First-principles data

* VRh2 (I4/mmm): MACE-MPA-0 (machine-learned potential) min. optical phonon freq. at Γ (imag. as negative) 94.72 1/cm
* intermetallic Ta₄Pd₃Au (Pm), (100) plane strained biaxially by +1%: r²SCAN calculated E_gap 0.0 eV
* intermetallic Fe₆PtPd (Fm3̄m), [001] axis strained uniaxially by +1.5%: GGA-PBEsol total energy per atom referenced to zero strain 0.498 meV per atom, σ (uniaxial, tension positive) 1.013 GPa
* InAl₅NAs₅ (Pmm2): HSE average electron effective mass 0.20 m_e
* UOsGa5 (P4/mmm), +3% biaxial strain in the (100) plane, other dimensions held: GGA-PBEsol mean nearest-neighbour distance 2.689 Å, shortest Ga–X distance (X in the first shell) 2.551 Å, maximum distance from Ga to its first-shell neighbors 3.105 Å
* intermetallic Pt₄Ni₃ (R3), AFM stacking of FM (0001) layers: GGA-PBEsol net spin moment 0.0 μ_B/atom
* BeNaAgSiSe₄ (I4̄), I4̄ ordered phase, 33% dissimilar pairs: GGA-PBEsol calculated E_gap 0.5 eV
* intermetallic LaRuPb (P4/nmm), fixed LaRuGe cell: r2SCAN+rVV10 average DOS within approximately ±0.2 eV of the Fermi level 0.901 states/eV per atom
* intermetallic YScZnIn (P4/nmm): r²SCAN ρ 5.793 g/cm3, mean nearest-neighbour distance 3.032 Å
* intermetallic CuIn₂Bi (R3m), +2.4% equibiaxial strain in (0001), other strain components zero: DFT-LDA average DOS within approximately ±0.2 eV of the Fermi level 0.450 states/eV per atom, average v_F 8.803 10⁵ m/s
* MnCoSi (manganese cobalt silicide) (P6̄2m): MACE-MPA-0 (machine-learned potential) C44 134.9 GPa, polycrystalline Poisson's ratio ν (Hill average) 0.300, longitudinal sound velocity v_l (polycrystalline) 6.179 km/s, S-wave velocity of the polycrystalline material 3.305 km/s, Θ_D (elastic) 482.8 K
* copper germanate (R3c): SevenNet-l3i5 (machine-learned potential) formation energy per atom -1.0 eV/atom
* carbon dioxide (P4₂/mnm): CHGNet 0.3.0+D3(BJ) (machine-learned potential) min. optical phonon freq. at Γ (imag. as negative) 50.35 1/cm
* CsGeSbI₆ (P3̄1c): revPBE0 (remark: doubtful: it includes the strain energy of another functional's geometry) energy per atom referenced to the P312 atomic arrangement 0.050 meV per atom
* palladium monosilicide (Pm3̄m): PET-OMat-S (machine-learned potential) compression modulus 166 GPa
* Au₅AgSb (gold silver antimonide) (P4/mmm), (100) plane strained biaxially by -1.5%: vdW-DF calculated E_gap 0.0 eV
* intermetallic HfTa₂Fe₃ (P4/mmm), fixed NbTa₂Fe₃ cell: TPSS net spin moment 0.3 μ_B/atom
* HfTiIr₂Co₂Ga₂ (P4̄m2): HISS calculated E_gap 0.0 eV
* CsCrSO₆ (P312): r²SCAN average electron effective mass 2.07 m_e
* C₁₄H₁₀Ga₂Cl₄O₄ (P1̄): r2SCAN+D3(BJ) (remark: without LO-TO splitting) top zone-centre optical mode 3206 1/cm
* yttrium oxyorthogermanate (C2/c): SevenNet-0 (machine-learned potential) V/N 15 Å³/atom; vs measured: volume = 14.09 Å³/atom (300 K, diffraction)
* Mn3STe2 (P3m1), on the lattice of Zn3STe2: MS1 net spin moment 2.5 μ_B/atom
* PbHg3S4 (P-43m): GGA-PBEsol hole effective mass m_h* harmonically averaged over directions 1.397 m_e, Voigt–Reuss–Hill shear modulus 7.21 GPa, Young's modulus E in the Hill approximation 20.69 GPa, C11 61.45 GPa, C12 48.59 GPa
* Ca₂NiPdO₆ (calcium nickel palladium oxide) (R3̄), R3̄ ordered phase, 100% dissimilar pairs: PET-MAD-S 1.6 (machine-learned potential) Voigt–Reuss–Hill shear modulus 52.01 GPa, Young's modulus E in the Hill approximation 139.4 GPa, maximum zone-centre vibrational frequency of the computational cell 663.1 1/cm, energy per atom referenced to the R3 atomic arrangement 1.992 meV per atom, polycrystalline Poisson's ratio ν (Hill average) 0.340, longitudinal sound velocity v_l (polycrystalline) 6.723 km/s
* intermetallic Ru₂CoPt₄Cu (P4/mmm): PBEsol+DMFT largest paramagnetic-state d-shell local moment at long times 1.250 μB, largest instantaneous d-electron local moment 1.800 μB, quasiparticle mass renormalization 1.984
* Ti₃Se (titanium selenide) (Cmcm): optB88-vdW average DOS within approximately ±0.2 eV of the Fermi level 0.817 states/eV per atom
* rhombohedral UCaO₄: GGA-PBEsol min. optical phonon freq. at Γ (imag. as negative) 157.6 1/cm, direction-averaged optical dielectric constant 6.232, zero-frequency electronic refractive index (directional average) 2.497, extraordinary minus ordinary refractive index -0.333
* C5H3At2N (Fmm2): optB88-vdW V/N 17 Å³/atom
* Ca₂Si₃O₈ (C2/m), (001) plane strained biaxially by +1%: TM V/N 11 Å³/atom
* intermetallic Ca₃Au₂AgIn₃ (P6̄2m): PET-OMAD-S (machine-learned potential) min. optical phonon freq. at Γ (imag. as negative) 63.69 1/cm
* Hf₃Te₂ (hafnium telluride) (I4/mmm): rVV10 V/N 25 Å³/atom
* intermetallic Ca₅Cd₂ (C2/c): optPBE-vdW average DOS within approximately ±0.4 eV of the Fermi level 0.995 states/eV per atom